Simulation summary

Calculations on Cd6SSe3Te2 (P3m1, No. 156) with PBEsol yield a volume of 23.3 Å3/atom.
With GFN1-xTB (tight binding), we obtain for Al2GaIn4P7 (R3m, No. 160) (pressure: 0.5 GPa) a volume of 24.0 Å3/atom.
Calculations on Pd2GeSi (P21) (+0.8% biaxial strain in the (001) plane) with PET-OMAD-S (machine-learned potential) yield a volume of 14.8 Å3/atom.
Calculations on Sr2GaTaO6 (Fm-3m) with PET-OMat-S (machine-learned potential) yield a volume of 12.7 Å3/atom. As measured, Sr2GaTaO6 (I4/m) has a volume of 12.27 Å³/atom (298 K, diffraction).
Calculations on AgAsIIn (R3m, No. 160) with LDA yield a volume of 29.8 Å3/atom.
With LAK, we obtain for wurtzite zinc telluride a volume of 30.2 Å3/atom. In experiments on it, the volume is 27.59 Å³/atom (diffraction).
Calculations on V2ZrSi2 (I4/mmm) with PBE yield a volume of 15.4 Å3/atom.
Calculations on boron phosphide (Fm-3m, No. 225) with r2SCAN yield a volume of 10.1 Å3/atom. Experimentally, BP (F-43m) has a volume of 11.77 Å³/atom (diffraction).
Calculations on Ti2Si3C5 (P3m1) (-0.5% uniaxial strain along [0001]) with PBEsol yield a volume of 11.3 Å3/atom.
Calculations on S5TaV (P2/m, No. 10) (pressure: 6 GPa) with PET-OMAD-S (machine-learned potential) yield a volume of 17.3 Å3/atom.
Calculations on stannic oxide (C2/c, No. 15) with PET-OMAD-S+D3(BJ) (machine-learned potential) yield a volume of 14.8 Å3/atom. Experiment gives SnO2 (P42/mnm) a volume of 11.91 Å³/atom (diffraction).
With PBE+D3(BJ), we obtain for cuprite (copper(I) oxide) (uniaxial strain ε = +0.75% along [001]) a volume of 12.9 Å3/atom. In experiments on unstrained Cu2O (Pn-3m), the volume is 12.96 Å³/atom (diffraction).
Calculations on AlBi2O6Sc (P-6m2, No. 187) with PBE yield a volume of 14.3 Å3/atom.
With LDA, we obtain for bismuth telluride chloride (P6_3mc, No. 186) ((0001) biaxial strain, ε = +1%) a volume of 30.7 Å3/atom.
Calculations on Co2Cu (P-3m1) with PET-OMat-S (machine-learned potential) yield a volume of 11.2 Å3/atom.
Calculations on Cl2CuLi (R-3m, No. 166) (pressure: 9 GPa) with MACE-MPA-0 (machine-learned potential) yield a volume of 14.7 Å3/atom.
Calculations on CdCoTe2 (Cm) with PET-OMat-S (machine-learned potential) (remark: doubtful) yield a volume of 30.7 Å3/atom.
With PBEsol, we obtain for α-quartz-type carbon dioxide a volume of 7.1 Å3/atom. As measured, CO2 (Pa-3) has a volume of 14.82 Å³/atom (150 K, diffraction).
With PBEsol, we obtain for AlFeLa2O6 (P4/mmm, No. 123) a volume of 10.8 Å3/atom.
Calculations on La2O6PbZr (R32, No. 155) with PBEsol yield a volume of 17.0 Å3/atom.
Calculations on silicon carbide (P6_3mc, No. 186) ((0001) biaxial strain, ε = +1%) with PET-OMat-S (machine-learned potential) yield a volume of 10.7 Å3/atom. When unstrained SiC (R3m) is measured, the volume is 10.33 Å³/atom (diffraction).
Calculations on C2GeIn4 (R3m, No. 160) (pressure: 2 GPa) with r2SCAN+rVV10 yield a volume of 19.7 Å3/atom.
With CHGNet 0.3.0 (machine-learned potential), we obtain for Mo6S8Sb (R-3, No. 148) ((0001) biaxial strain, ε = +1.5%) a volume of 19.4 Å3/atom.
Calculations on Ge2TiZr (Pmma, No. 51) ((001) biaxial strain, ε = +2%) with MACE-MPA-0 (machine-learned potential) yield a volume of 18.1 Å3/atom.
Calculations on lutetia (P-3m1, No. 164) with PET-OMat-S (machine-learned potential) yield a volume of 12.7 Å3/atom. In experiments on Lu2O3 (I213), the volume is 14.02 Å³/atom (diffraction).
With optB88-vdW, we obtain for zirconium diselenide (P-3m1, No. 164) a volume of 26.0 Å3/atom.
Calculations on Ga3AsSb2 (P3m1) (+3.6% uniaxial strain along [1-100]) with PET-MAD-S 1.6 (machine-learned potential) yield a volume of 27.4 Å3/atom.
With SevenNet-0 (machine-learned potential), we obtain for CCr2NNbRu (Pm, No. 6) ((001) biaxial strain, ε = +1%) (remark: doubtful: it relaxed to a cell whose proportions differ from the given one's by over 8%) a volume of 11.4 Å3/atom.
Calculations on gallium(II) sulfide (R-3m, No. 166) ((0001) biaxial strain, ε = -1.2%) with LDA yield a volume of 20.3 Å3/atom. As measured, unstrained GaS (P63/mmc) has a volume of 21.57 Å³/atom (diffraction).
With PBE+D3(BJ), we obtain for S2Sb2Te (I4/mmm, No. 139) (pressure: 3 GPa) a volume of 23.5 Å3/atom.
Calculations on AuIn8Sb (C222, No. 21) with PBE yield a volume of 27.5 Å3/atom.
Calculations on Ca2InVO6 (P21/c) with PBE yield a volume of 12.4 Å3/atom.